Calculated properties

compound, symmetry, case, lab value, functional, remark, result
CdZn3S3Te, Cm, -, -, HSE06, -, a-axis lattice constant 15.05 Å; lattice parameter b 4.009 Å; unit-cell parameter c 6.997 Å; density ρ 4.720 g/cc; average distance from each atom to its closest neighbor 2.436 Å; lattice angle β of the conventional cell 117.5 °
YCuGe, P63mc, on the lattice of YAuGe, -, HSE06, -, calculated energy band gap 0.0 eV
CaCu₃, #166, -, -, PET-OMat-S (machine-learned potential), -, elastic constant C44 15.82 GPa; Voigt-Reuss-Hill Poisson ratio ν_VRH 0.310; polycrystalline longitudinal sound velocity 4.187 km s⁻¹; transverse acoustic velocity vT in polycrystalline form 2.198 km s⁻¹; θD from elastic constants 278.1 K
Al8P4As3Sb, P3m1, -, -, PET-MAD-S 1.6+D3(BJ) (machine-learned potential), -, elastic constant C44 33.73 GPa; Voigt-Reuss-Hill Poisson ratio ν_VRH 0.268; empirically estimated Vickers hardness 6.098 GPa; polycrystalline longitudinal sound velocity 6.293 km s⁻¹; transverse acoustic velocity vT in polycrystalline form 3.542 km s⁻¹; θD from elastic constants 417.9 K
zinc-blende cadmium(II) selenide, -, "biaxial ε∥ = +1%, (110) plane", unstrained CdSe (P63mc): volume = 28.05 Å³/atom (diffraction), LDA, -, V/N 27 Å3/atom
ScInN₂, #51, -, -, vdW-DF-cx, doubtful, harmonic average of the effective mass of holes over crystal directions 0.739 m_0
BaSnF6, R-3m, -, -, PBEsol+D3(BJ), doubtful: it includes the strain energy of another functional's geometry, ΔHf -3.1 eV/atom
B2 ScAg, #221, -, a = 3.412 Å (experimental lattice constant quoted from earlier work), PBEsol, -, a-axis lattice constant 3.383 Å; density ρ 6.552 g/cc; average distance from each atom to its closest neighbor 2.930 Å; mean separation ⟨d⟩ between silver and its 8 closest neighbors 2.930 Å